When SnS grown at 300 °C (anion share 1) with Na at a doping level of 10^17.5 cm⁻³ is calculated with r2SCAN (remark: an upper limit), the log10(compensating charge concentration [cm^-3]) is 12. When BaTiO3 (P4mm) is measured, the formation enthalpy is -1659.8 kJ/mol (298 K). We ran DFT-r2SCAN on rhombohedral BaTiO3 (R3m) and found that its ΔHf is -3.42 eV/atom. We ran an optimally tuned hybrid (PBE-based, from HSE06's permittivity) on CaPtF6 (R-3) (permittivity: HSE06) and found that its short-range HFX fraction αSR (tuned) is 41.9 % and its WF spread Ω for the orbital used to tune the hybrid is 2.42 Å². When EuCuSF (P4/nmm, No. 129) is calculated with DFT-r2SCAN, the elongation of the equilibrium crystal habit is 1, the flatness of the equilibrium crystal habit is 1.14, the Wulff-shape surface energy Σγ_hkl A_hkl/ΣA_hkl is 0.62 J m⁻², the formation energy of a 5 nm nanoparticle is -2.173 eV/atom and the degree of sphericity of the equilibrium crystal habit is 0.90. We ran DFT-PBE on BaLa2Au3Si3 (P-6m2, No. 187) and found that its theoretical density is 8.10 g/cm3, its energy relative to the most stable decomposition products is 2 meV per atom, its atomization energy per atom is 4.47 eV/atom and its DOS(EF) is 0.29 per eV per atom. In the lab, BiCdO2Br (alloy, I4/mmm) shows a band gap of 2.76 eV (nanostructure, diffuse reflectance). When BiCdO2Br (Amm2, No. 38) is calculated with HSE06+D3, the calculated electronic band gap is 3.05 eV. When LaB6 (Pm-3m, No. 221) is calculated with DFT-PBE, the net magnetization is 0.00 Bohr magnetons per atom. When Er2Pt (Pnma) is calculated with DFT-r2SCAN (remark: 4f moments left out), the net magnetization is 0.00 Bohr magnetons per atom. We ran DFT-HSE06 on TlTmTe2 (R-3m, No. 166) (remark: 4f levels left out) and found that its calculated electronic band gap is 0.96 eV. When CaDySi(102) (Pnma, No. 62) is calculated with DFT-r2SCAN, the surface energy per unit area is 0.90 J m⁻². We ran DFT-r2SCAN on LaIr2As2 (P4/nmm, No. 129) and found that its average volume per atom is 18.7 Å³ per atom. We ran DFT-r2SCAN on cubic inverse perovskite Ca3SiO(110) and found that its surface energy per unit area is 0.88 J m⁻². When MgIr3 (I4/mmm, No. 139) is calculated with DFT-r2SCAN, the average volume per atom is 14.4 Å³ per atom. When AgZn2AlSe4(110) (I-42m, No. 121) is calculated with r2SCAN+rVV10, the electron affinity (semilocal DFT) is 4.26 eV and the semilocal ionization energy is 5.93 eV. When the F–Si(O)–Si–SH dimer structure subjected to +1% strain is calculated with DFT-PBE, the steric and strain contribution to the energy is 0.80 eV per dimer and the E_ion is 5.53 eV. We ran DFT-PBE on BaIr (Pm-3m, No. 221) and found that its calculated electronic band gap is 0.00 eV.